DFT results

According to MACE-MPA-0 (machine-learned potential), TiHfGaAl [Pmmm] has a Voigt–Reuss–Hill shear modulus of 69.35 GPa, a polycrystalline Young's modulus (Hill) of 174.1 GPa, a Poisson's ratio (Voigt–Reuss–Hill average) of 0.255, an aggregate compressional wave velocity VP of 5.176 km/s, a transverse elastic wave velocity in the polycrystal of 2.969 km/s and a Debye temperature from elastic constants of 381.5 K. According to DFT-r2SCAN, orthorhombic AgCa6Pt [#38] has a largest Ag–ligand distance in the first coordination shell of 3.347 angstrom. According to HISS, hexagonal AgAuTeY2 [#187] has a lowest q = 0 optical phonon frequency ν_opt (minus sign if imaginary) of 50.61 1/cm. At the DFT-PBEsol level, MgLi2SiSe4 [I-42m] shows a C13 of 29.06 GPa, a C33 of 44.05 GPa, a C44 of 16.68 GPa, a Poisson's ratio (Voigt–Reuss–Hill average) of 0.330, an aggregate compressional wave velocity VP of 4.070 km/s and a transverse elastic wave velocity in the polycrystal of 2.052 km/s. According to DFT-PBEsol, KSrHgP [F-43m] has a C44 of 20.64 GPa, a Poisson's ratio (Voigt–Reuss–Hill average) of 0.248, an aggregate compressional wave velocity VP of 3.376 km/s, a transverse elastic wave velocity in the polycrystal of 1.955 km/s and a Debye temperature from elastic constants of 214.4 K. At the r2SCAN+D3(BJ) level, TaTiVCu [Ama2] shows an E_form of 0.0 eV/atom. According to r2SCAN+D3(BJ), trigonal NbPt2S2Se4 [#156] has a mean atomic volume of 21 Å^3/atom. According to r2SCAN-L, β-Lu2O7Si2 has a mean atomic volume of 13 Å^3/atom. Experiment gives it a volume of 12.51 Å³/atom (293 K, diffraction). At the PET-OMat-S (machine-learned potential) level, tetragonal S2TeZn3 [#119] (-1.5% uniaxial strain along [001]) shows a strain energy Es of 0.694 meV atom⁻¹ and an applied uniaxial stress (σ > 0 for tension) of -0.600 GPa. According to DFT-PBEsol, tetragonal CoTa2 [#140] has a density of electronic states g(E) within roughly 0.2 eV on either side of the Fermi level of 0.830 states/eV per atom, a ħω_p (directional average) of 3.735 eV, a basal-plane Drude plasma energy ħω_p of 3.772 eV, an intraband plasma frequency ωp (E ∥ c) of 3.659 eV, a (ρλ)_avg over directions of 12.44 10⁻¹⁶ Ω m² and a ρ0λ within the basal plane of 12.39 10⁻¹⁶ Ω m². At the MACE-MPA-0 (machine-learned potential) level, cubic Ni4YbZn [#216] (on the lattice of YbNi4Au) (remark: without LO-TO splitting) shows a highest optical phonon frequency at Γ of 287 1/cm. According to DFT-HSE06, tetragonal Ge2Mo (-0.8% uniaxial strain along [001]) has a lowest q = 0 optical phonon frequency ν_opt (minus sign if imaginary) of 189.7 1/cm. At the TM level, rhombohedral C2InKO6 [#148] (+1.6% biaxial strain in the (0001) plane) shows a mean atomic volume of 13 Å^3/atom. At the DFT (LDA) level, Y2Ir2Li [Immm] shows a mean atomic volume of 19 Å^3/atom. At the DFT-PBEsol level, triclinic Hg2S3SeZn2 [#1] shows a lowest q = 0 optical phonon frequency ν_opt (minus sign if imaginary) of 24.21 1/cm. At the DFT-HSE06 level, monoclinic Au3Fe6Ir2Rh [#12] shows a theoretical energy gap of 0.0 eV. At the DFT-HSE06 level, rhombohedral Ba2GaRh2 [#166] shows a mean atomic volume of 33 Å^3/atom. According to DFT (LDA), Ga2Se2Te [R3m] has a density of electronic states g(E) within roughly 0.2 eV on either side of the Fermi level of 0.298 states/eV per atom. According to DFT-HSE06, trigonal Ag2Sn3 [#164] has a density of electronic states g(E) within roughly 0.2 eV on either side of the Fermi level of 0.325 states/eV per atom. At the rev-vdW-DF2 level, monoclinic CaO6V2 [#12] (-0.5% uniaxial strain along [001]) shows a mean atomic volume of 14 Å^3/atom. According to DFT-r2SCAN, rhombohedral InS3Y [#161] has a low-frequency dielectric constant of 18. At the GFN1-xTB (tight binding) level, tetragonal ordered Sn0.1Si0.9 [#82] (on the lattice of GeSi9) (remark: without LO-TO splitting) shows a highest optical phonon frequency at Γ of 478 1/cm. At the GW (G₀W₀@PBEsol) level, monoclinic ordered Ga0.5Al0.5N [#8] shows a theoretical Eg^dir of 4.349 eV. According to DFT-PBEsol, monoclinic Cu2Ga2SSe3 [#5] has an E_form of -0.5 eV/atom.